compound; symmetry; case; method; remark; result; expt.
SrCaHf2O6; I-42m; -2.4% biaxial strain in the (001) plane; LDA; doubtful; harmonic mean of the directional hole effective masses 0.812 mₑ; -
Cd₂S₂SeZn; I4̄m2, no. 119; +1% (001) biaxial strain; PBEsol; -; strain along the (001) plane normal -1.386 %; -
willemite-II N₄Si₃; -; +1.2% [111] uniaxial strain; PBE; -; "length of lattice vector a 6.505 Å; density ρ 3.385 g/cm^3; average nearest-neighbor distance 1.756 Å; shortest Si–X distance (X in the first shell) 1.755 Å; maximum first-shell bond length around silicon 1.765 Å; average transverse strain -0.206 %"; unstrained N4Si3 (P63/m): density = 3.2 g/cm³ (ceramic, hot-pressed, >95% N4Si3)
BaCaYAsO6; F-43m; -; PBE; doubtful; effective mass of electrons 0.42 mₑ; -
intermetallic YCr₄Fe₈; I4/mmm, no. 139; -; PBE; -; largest atomic spin magnetic moment 1.750 μ_B; -
Ge₃N₈Si₃; P6̄, no. 174; pressure: 20 GPa; PBE; -; V/N 10.6 Å^3/atom; -
Ga₇Te₁₀ (gallium telluride); R32, no. 155; pressure: 8 GPa; PBEsol; -; V/N 25.7 Å^3/atom; Ga7Te10 (R32) at ambient pressure: volume = 31.10 Å³/atom (diffraction)
intermetallic CoAl₃; P6̄m2, no. 187; -; PET-OMat-S (machine-learned potential); -; wavenumber of the lowest-lying optical phonon at the Brillouin zone centre (negative if imaginary) 68.04 cm-1; -
AlNbO₄ (aluminum niobium oxide); Cmmm, no. 65; +1% (001) biaxial strain; HSE06@PBE; -; computed direct gap Eg,dir 3.348 eV; -
GaS; P-6m2; +3% biaxial strain in the (0001) plane, other dimensions held; PBE+D3(BJ); -; wavenumber of the lowest-lying optical phonon at the Brillouin zone centre (negative if imaginary) 20.31 cm-1; -
CdSe (cadmium selenide); -; 2D slab; PET-OMat-S (machine-learned potential); -; formation energy per atom -0.41 eV/atom; -
MgZn₃O₄ (magnesium zinc oxide); Amm2, no. 38; -2.4% [010] uniaxial strain; PBEsol; -; "maximum first-shell bond length around oxygen 1.980 Å; average transverse strain 0.854 %"; -
SnHfSi2O8; Imm2; on the lattice of SnGeSi2O8; HSE06@PBE; -; computed direct gap Eg,dir 5.687 eV; -
Cs₂RbInF₆ (cesium rubidium indium fluoride); Fm3̄m, no. 225; -; PBEsol; -; V/N 20.9 Å^3/atom; -
S₂Se₄Ti₂V; P3m1, no. 156; +0.75% [11̄00] uniaxial strain; LDA; -; computed energy gap 0.00 eV; -
Al3As2Sb; I-4m2; +1.5% uniaxial strain along [001]; HSE06@PBE; -; computed direct gap Eg,dir 1.855 eV; -
Ag₂CoGeO₄; Pc, no. 7; -; PBE+U; -; "length of lattice vector a 5.654 Å; b 5.667 Å; c 9.062 Å; conventional unit-cell parameter β 127.9 degrees"; -
HfTi₃O₈ (hafnium titanium oxide); Cmmm, no. 65; +1% (001) biaxial strain; GFN1-xTB (tight binding); -; "elastic strain energy 1.481 meV per atom; half-trace of the in-plane stress tensor (compression negative) 2.425 GPa"; -
intermetallic BaGa₂; P4/nmm, no. 129; -; PBEsol; -; "c33 37.67 GPa; c44 17.57 GPa"; -
Sr2TiSnO6; I4/m; -; PBE; -; V/N 13.2 Å^3/atom; -
MnSeO4; Cmcm; no spin; PBEsol; -; "density ρ 4.952 g/cm^3; average nearest-neighbor distance 1.772 Å"; MnSeO4 (α, NiSO4 type, Cmcm): density = 4.175 g/cm³ (X-ray density)
SnGeSi2O8; Imm2; -1.2% biaxial strain in the (100) plane; PBEsol; -; V/N 9.2 Å^3/atom; -
Zn8S5Se3; P3m1; -1% biaxial strain in the (0001) plane; PBEsol; -; V/N 20.1 Å^3/atom; -
NbW2MoS8; Pmm2; -; rev-vdW-DF2; -; V/N 18.2 Å^3/atom; -